At the DFT (LDA) level, TaNbN2 in P4/mmm shows a lattice parameter a of 3.071 Å, a c lattice constant of 4.334 Å, a density ρ of 12.26 g cm⁻³ and an average nearest-neighbour interatomic distance of 2.167 Å.

At the DFT-PBEsol level, niccolite (nickel arsenide) (5 GPa) shows a lattice parameter a of 3.564 Å, a c lattice constant of 4.898 Å, a density ρ of 8.233 g cm⁻³, an average nearest-neighbour interatomic distance of 2.395 Å, a shortest Ni nearest-neighbour distance of 2.395 Å and a d_max from Ni to its first coordination shell of 2.449 Å. In experiments on NiAs (hexagonal NiAs-type, P63/mmc) at ambient pressure, a = 3.618, c = 5.033 Å (300 K, powder XRD). In experiments on NiAs (niccolite, P63/mmc) at ambient pressure, the density is 8 g/cm³.